Calculations on ZnV2O4 (I41/amd) with r2SCAN meta-GGA yield a D(E) averaged from about 0.4 eV below to about 0.4 eV above E$_{F}$ of 0.459 states/eV per atom and a maximum atom-resolved spin moment of 1.730 Bohr magnetons. When it is measured, the ordered moment is 0.65 μB (for V, 1.8 K, neutron powder diffraction). Calculations on TaNb2W5 (Cmcm) with GGA-PBEsol yield a D(E) averaged from about 0.4 eV below to about 0.4 eV above E$_{F}$ of 0.513 states/eV per atom and a relative energy E$_{rel}$ (reference: I4/mmm ordering) of -5.732 meV atom⁻¹. Calculations on Hf$_{2}$V$_{6}$SiGe$_{3}$ (No. 5) with DFT-LDA yield a D(E) averaged from about 0.4 eV below to about 0.4 eV above E$_{F}$ of 0.933 states/eV per atom. Calculations on HfZrTi2Cu4Si8 (I4mm) (+4.5% shear strain between [110] and [001]) with MVS yield a D(E) averaged from about 0.4 eV below to about 0.4 eV above E$_{F}$ of 0.384 states/eV per atom. Calculations on ordered NiSe$_{1.5}$S$_{0.5}$ (No. 12) (ordered C2/m structure with 29% unlike-atom pairs) with rev-vdW-DF2 yield a D(E) averaged from about 0.4 eV below to about 0.4 eV above E$_{F}$ of 0.502 states/eV per atom and an energy relative to the C2/m ordering with 42% unlike pairs of -1.909 meV atom⁻¹. Calculations on CuNiO$_{2}$ (No. 47) (-0.5% uniaxial deformation along [010]) with HSE06 hybrid DFT yield a D(E) averaged from about 0.4 eV below to about 0.4 eV above E$_{F}$ of 0.202 states/eV per atom. With r2SCAN meta-GGA, we obtain for Sr2Cu2O5 (Pbam) (+2.4% uniaxial strain along [100], other dimensions held) a D(E) averaged from about 0.4 eV below to about 0.4 eV above E$_{F}$ of 0.484 states/eV per atom, a total energy per atom referenced to zero strain of 3.868 meV atom⁻¹ and a longitudinal stress in uniaxial tension (+) or compression (−) of 4.045 GPa. With GGA-PBEsol, we obtain for Al$_{7}$Ni$_{5}$ (No. 25) a D(E) averaged from about 0.4 eV below to about 0.4 eV above E$_{F}$ of 0.476 states/eV per atom. With vdW-DF-cx, we obtain for Sc$_{3}$As$_{2}$Se (No. 194) (+3% uniaxial deformation along [0001]) a D(E) averaged from about 0.4 eV below to about 0.4 eV above E$_{F}$ of 0.347 states/eV per atom. Calculations on Ba3Mn2S6 (I4/mmm) (spins alternating (100) planes) with GGA-PBEsol yield a D(E) averaged from about 0.4 eV below to about 0.4 eV above E$_{F}$ of 0.332 states/eV per atom, a maximum atom-resolved spin moment of 3.465 Bohr magnetons and an energy difference ΔE with respect to the ferromagnetically initialised state of 33.99 meV per Mn atom. Calculations on Sn$_{3}$Pb$_{3}$C$_{4}$Ge$_{2}$ (No. 25) (-3% uniaxial deformation along [100]) with TASK yield a D(E) averaged from about 0.4 eV below to about 0.4 eV above E$_{F}$ of 0.126 states/eV per atom. Calculations on WRuIr$_{2}$O$_{8}$ (No. 35) (+2% uniaxial deformation along [100]) with r2SCAN meta-GGA yield a D(E) averaged from about 0.4 eV below to about 0.4 eV above E$_{F}$ of 0.439 states/eV per atom. With GGA-PBEsol, we obtain for Ta$_{8}$Co$_{3}$NiAl$_{12}$ (No. 166) (pressurized to 5 GPa) a D(E) averaged from about 0.4 eV below to about 0.4 eV above E$_{F}$ of 0.719 states/eV per atom. Calculations on copper indium selenide (No. 65) (ordered P2/m structure with 67% unlike-atom pairs) with GAM yield a D(E) averaged from about 0.4 eV below to about 0.4 eV above E$_{F}$ of 0.385 states/eV per atom. With BEEF-vdW, we obtain for Mn2Co3Zn (P-3m1) a D(E) averaged from about 0.4 eV below to about 0.4 eV above E$_{F}$ of 1.133 states/eV per atom, a spin polarization ratio near the Fermi energy of 35.43 % and a maximum atom-resolved spin moment of 2.749 Bohr magnetons. With GGA-PBEsol, we obtain for Ta$_{2}$CrFe (No. 221) a D(E) averaged from about 0.4 eV below to about 0.4 eV above E$_{F}$ of 0.720 states/eV per atom, a spin polarization ratio near the Fermi energy of 8.75 %, a maximum atom-resolved spin moment of 0.502 Bohr magnetons and a relative energy E$_{rel}$ (reference: Fm$\bar{3}$m ordering) of 4.439 meV atom⁻¹. Calculations on HfGa$_{12}$ (No. 225) with SCAN+rVV10 yield a D(E) averaged from about 0.4 eV below to about 0.4 eV above E$_{F}$ of 0.375 states/eV per atom. Calculations on Hf$_{3}$ZrS$_{5}$Te$_{3}$ (No. 156) with r2SCAN+rVV10 yield a D(E) averaged from about 0.4 eV below to about 0.4 eV above E$_{F}$ of 0.224 states/eV per atom. Calculations on CdSb$_{2}$ (No. 205) with TPSS yield a D(E) averaged from about 0.4 eV below to about 0.4 eV above E$_{F}$ of 0.612 states/eV per atom and an energy relative to the I4122 phase of 150.1 meV atom⁻¹. With r2SCAN meta-GGA, we obtain for CuGeSiP$_{3}$ (No. 8) (ε$_{biax}$ = -2.25% in the (100) plane, all other strains zero) a D(E) averaged from about 0.4 eV below to about 0.4 eV above E$_{F}$ of 0.153 states/eV per atom, a total energy per atom referenced to zero strain of 14.73 meV atom⁻¹ and a mean in-plane stress (negative in compression) of -5.789 GPa. With optPBE-vdW, we obtain for BaCrF$_{6}$ (No. 225) (FM configuration) a D(E) averaged from about 0.4 eV below to about 0.4 eV above E$_{F}$ of 0.522 states/eV per atom, a spin polarization ratio near the Fermi energy of 100 % and a maximum atom-resolved spin moment of 1.907 Bohr magnetons. Calculations on Ba$_{3}$FeSn$_{2}$O$_{9}$ (No. 164) (-0.8% uniaxial deformation along [11$\bar{2}$0]) with GGA-PBEsol yield a D(E) averaged from about 0.4 eV below to about 0.4 eV above E$_{F}$ of 0.172 states/eV per atom, a spin polarization ratio near the Fermi energy of 5.99 %, a maximum atom-resolved spin moment of 3.160 Bohr magnetons, a total energy per atom referenced to zero strain of 0.593 meV atom⁻¹ and a longitudinal stress in uniaxial tension (+) or compression (−) of -1.610 GPa. Calculations on Y4Sb3Bi (Fmmm) with r2SCAN meta-GGA yield a D(E) averaged from about 0.4 eV below to about 0.4 eV above E$_{F}$ of 0.110 states/eV per atom. With GGA-PBEsol, we obtain for HfZr$_{2}$Pd$_{4}$Ge$_{2}$Si$_{2}$ (No. 71) a D(E) averaged from about 0.4 eV below to about 0.4 eV above E$_{F}$ of 0.359 states/eV per atom, a G$_{VRH}$ of 84.01 GPa, an aggregate Young's modulus Y (VRH) of 217.1 GPa, a VRH Poisson's ratio of 0.292, a longitudinal sound velocity v$_{l}$ (polycrystalline) of 5.563 km/s and an aggregate shear-wave velocity V$_{S}$ of 3.016 km/s.